Simulation summary

* Y$_{4}$AsSb$_{3}$ (space group Cmmm): DFT-PBEsol bulk modulus B$_{0}$ 69 GPa
* intermetallic MgIr$_{2}$Sn$_{2}$ (space group P$\bar{3}$m1), (11$\bar{2}$0) in-plane biaxial strain of -1.5%: DFT-PBEsol DOS within ~0.2 eV of E$_{F}$ 0.409 states/eV per atom, energy difference ΔE with respect to the unstrained lattice 6.682 meV/atom, half-trace of the in-plane stress tensor (compression negative) -3.930 GPa
* PdAl (space group P213), +2.25% shear strain between [110] and [001]: DFT-PBEsol DOS within ~0.2 eV of E$_{F}$ 0.264 states/eV per atom, energy difference ΔE with respect to the unstrained lattice 1.615 meV/atom, τ$_{shear}$ 1.624 GPa
* SrCa2Ga (space group P4mm): DFT-HSE06 frequency of the lowest Γ-point optical mode (negative values denote imaginary frequencies) 81.46 cm-1
* Na$_{2}$Mg$_{2}$Si$_{2}$O$_{7}$ (space group P$\bar{3}$1m): MACE-MPA-0 (machine-learned potential) (remark: without LO-TO splitting) maximum zone-center phonon frequency (no LO-TO splitting) 1055 cm-1
* intermetallic NiCuAl (space group Imm2): DFT-r2SCAN formation energy from the elements -0.35 eV per atom
* Au2Ge2BiSb (space group Pm), +0.5% uniaxial strain along [001]: r2SCAN+SOC DOS within ~0.2 eV of E$_{F}$ 0.433 states/eV per atom
* SrLaAuSTe$_{2}$ (space group Cmcm): DFT-r2SCAN longest Au–X distance (X = first-shell neighbor) 2.766 Å
* ZnIr$_{2}$Se$_{4}$ (zinc iridium selenide) (space group Fd$\bar{3}$m): DFT-PBEsol harmonic average of the effective mass of holes over crystal directions 1.087 mₑ, Hill-averaged shear modulus G$_{H}$ 40.08 GPa, Young's modulus (Voigt–Reuss–Hill average) 105.9 GPa, c$_{11}$ 147.0 GPa, c$_{12}$ 74.70 GPa
* Cd$_{2}$Hg$_{3}$Zn$_{3}$S$_{8}$ (cadmium mercury zinc sulfide) (space group P3m1): optPBE-vdW V/N 24.4 A^3/atom
* HfZrTiS6 (space group No. 156): rVV10 V/N 21.8 A^3/atom
* ZnTe (zinc telluride): SevenNet-0+D3(BJ) (machine-learned potential) V/N 28.2 A^3/atom; vs experiment: volume = 28.22 Å³/atom (diffraction)
* TiGaB (titanium gallium boride) (space group P$\bar{6}$m2), (0001) in-plane biaxial strain of +0.5%: DFT (LDA) V/N 11.7 A^3/atom
* Hf$_{2}$SnPtSe$_{8}$ (hafnium tin platinum selenide) (space group P3m1): MACE-MPA-0 (machine-learned potential) (remark: doubtful: it includes the strain energy of another functional's geometry) formation energy from the elements -0.85 eV per atom
* Ba$_{2}$CaSnSe$_{3}$S (space group Pm): WC (remark: doubtful: it includes the strain energy of another functional's geometry) mixing enthalpy with respect to P2/m Ba$_{2}$CaSnSe$_{4}$ and P2/m Ba$_{2}$CaSnS$_{4}$ 5.363 meV/atom
* Cs$_{3}$KAg$_{2}$As$_{2}$ (cesium potassium silver arsenide) (space group Pm): DFT-PBEsol harmonic average of the effective mass of holes over crystal directions 1.660 mₑ, Hill-averaged shear modulus G$_{H}$ 7.75 GPa, Young's modulus (Voigt–Reuss–Hill average) 20.45 GPa, frequency of the highest optical mode at Γ in the computed cell 222.3 cm-1, mixing enthalpy with respect to Cmcm Cs$_{2}$AgAs and Cmcm K$_{2}$AgAs 10.76 meV/atom, Poisson's ratio (Hill) 0.320
* La2Hf2O7 (space group C2/m): LDA+U V/N 17.3 A^3/atom
* LiGePSe (space group R3m): OFR2 V/N 21.1 A^3/atom
* CdY$_{2}$O$_{4}$ (cadmium yttrium oxide) (space group Cmcm): DFT-r2SCAN formation energy from the elements -3.00 eV per atom
* CrIr2 (space group Fmmm): DFT-PBEsol (remark: doubtful: it relaxed to a cell whose proportions differ from the given one's by over 8%) V/N 13.1 A^3/atom
* BiPS$_{2}$I$_{2}$ (space group Pm): RPA@r2SCAN formation energy from the elements -0.31 eV per atom
* HRhS$_{2}$ (space group Pmn2$_{1}$), (010) in-plane biaxial strain of -1%: PET-OMAD-S+D3(BJ) (machine-learned potential) (remark: without LO-TO splitting) maximum zone-center phonon frequency (no LO-TO splitting) 2454 cm-1
* intermetallic IrIn$_{6}$ (space group P4/mmm), (110) in-plane biaxial strain of -3%: DFT-HSE06 calculated bandgap energy 0.00 eV
* Mg2La3Ag (space group P4/mmm): DFT-HSE06 V/N 30.3 A^3/atom
* K$_{2}$Mg$_{2}$PSb (space group P4mm): DFT-PBEsol V/N 27.9 A^3/atom
* K$_{2}$AgAuH$_{6}$ (potassium silver gold hydride) (space group I4/mmm): WC (remark: doubtful: it includes the strain energy of another functional's geometry) formation energy from the elements -0.14 eV per atom
* Zr$_{2}$TaB$_{6}$ (zirconium tantalum boride) (space group P6/mmm): LDA (VWN)+SOC calculated bandgap energy 0.00 eV
* intermetallic Ca$_{4}$Cu$_{3}$AuGa$_{2}$ (space group Cm), (001) in-plane biaxial strain of +1%: DFT-r2SCAN longest Au–X distance (X = first-shell neighbor) 3.140 Å, ε$_{⊥}$ (normal to the (001) plane) -0.460 %
* MgZnGeSeS$_{3}$ (space group P1): DFT-PBEsol orientationally averaged electronic relative permittivity ε$_{r}$,∞ 6.232, long-wavelength index of refraction (isotropic average) 2.496
* Si2N2O (space group Cmc21), +1.5% biaxial strain in the (001) plane: DFT-r2SCAN longest Si–X distance (X = first-shell neighbor) 1.741 Å, ε$_{⊥}$ (normal to the (001) plane) -0.457 %
* intermetallic Fe$_{3}$CoPt$_{2}$ (space group P4/mmm): HISS (remark: doubtful: it relaxed to a cell whose proportions differ from the given one's by over 8%; without LO-TO splitting) maximum zone-center phonon frequency (no LO-TO splitting) 298 cm-1
* SrCaSbI (space group R3m): DFT-r2SCAN (remark: without LO-TO splitting) maximum zone-center phonon frequency (no LO-TO splitting) 179 cm-1